First-principles data

compound	symmetry	system	method	remark	result	lab value
MnZnSeTe	R-3m	AFM, alternating (10-10) planes	LDA	-	density of states within about 0.4 eV of the Fermi level 0.618 states/eV per atom; largest spin moment on one atom 3.835 μB; energy relative to the ferromagnetic start 48.81 meV per Mn atom	-
HfZr3Ti2N6 (hafnium zirconium titanium nitride)	P-3m1	-	SevenNet-l3i5 (machine-learned potential)	-	elastic constant C44 151.0 GPa; Poisson's ratio (Hill average) 0.288; longitudinal speed of sound in a polycrystal 7.365 km/s; transverse speed of sound in a polycrystal 4.017 km/s; elastic Debye temperature 594.3 K	-
Mo2CoNiSi8	P2/m	-	PBE	-	mean distance from the Mo site to its 8 nearest neighbours 2.596 Å	-
LuGaAl2O6 (lutetium gallium aluminum oxide)	R3	-	MACE-MPA-0 (machine-learned potential)	-	bulk modulus 182 GPa	-
MoWS4 (molybdenum tungsten sulfide)	P-6m2	+1.6% (0001) biaxial strain	rev-vdW-DF2	-	lattice constant a 3.219 Å; lattice constant c 12.28 Å; density 6.147 g/cm³; mean distance to the nearest neighbour 2.424 Å; shortest distance from W to its first shell of neighbours 2.427 Å; longest distance from W to its first shell of neighbours 2.427 Å	-
beta-BiI	-	-	r2SCAN+D3(BJ)	-	lattice constant a 14.84 Å; lattice constant b 4.374 Å; lattice constant c 10.62 Å; density 6.821 g/cm³; mean distance to the nearest neighbour 3.082 Å; β of the conventional cell 108.4 °	a = 14.213, b = 4.423, c = 19.939 Å (single crystal, 295 K, single-crystal X-ray diffraction, on the paper's own axes)
BaSrHf2O6 (barium strontium hafnium oxide)	P4/mmm	-	r2SCAN	doubtful	hole mass (harmonic mean over directions) 1.235 m_e	-
Ga8As7P	P3m1	-0.8% biaxial strain in the (0001) plane	PBEsol	-	energy relative to the unstrained cell 1.545 meV/atom; mean in-plane stress, positive in tension -1.403 GPa	-
LiSbF2Br2	Pmn21	-	PBE+D3(BJ)	-	volume 19.9 Å³/atom	-
ThCr2Si2-type Co2LaP2	I4/mmm	-	PBEsol	-	density of states within about 0.2 eV of the Fermi level 0.741 states/eV per atom; spin polarisation near the Fermi level 35.84 %; largest spin moment on one atom 0.391 μB; Drude plasma energy (mean over directions) 3.862 eV; Drude plasma energy (in the basal plane) 3.850 eV; Drude plasma energy (along c) 3.885 eV	ordered moment 0.4 μB (tetragonal, for Co)
Hf2Nb3CN4	Cm	-	PBEsol	-	density of states within about 0.2 eV of the Fermi level 0.362 states/eV per atom	-
HfWO5	I4mm	-	PBEsol	-	density 5.469 g/cm³; mean distance to the nearest neighbour 1.863 Å; lattice constant a 5.275 Å; lattice constant c 9.653 Å; mean distance from the Hf site to its 5 nearest neighbours 2.007 Å	-
Ni2Lu Laves phase	Fd-3m	uniaxial strain ε = +0.8% along [001]	r2SCAN	-	density of states within about 0.2 eV of the Fermi level 0.618 states/eV per atom	-
ScLuAl2O6 (scandium lutetium aluminum oxide)	Pmma	P = 6 GPa	WC	-	computed band gap 3.74 eV	-
cubic Laves phase LaAl2	Fd-3m	at 3 GPa	PBEsol	-	density of states within about 0.2 eV of the Fermi level 0.606 states/eV per atom; melting point 1937 K	LaAl2 (Fd-3m) at ambient pressure: melting point 1695 K
LaRu2Si2 (lanthanum ruthenium silicide)	I4/mmm	-	PBEsol	-	lattice constant a 4.199 Å; lattice constant c 9.849 Å; density 7.597 g/cm³; mean distance to the nearest neighbour 2.546 Å	a = 4.22, c = 9.951 Å (diffraction)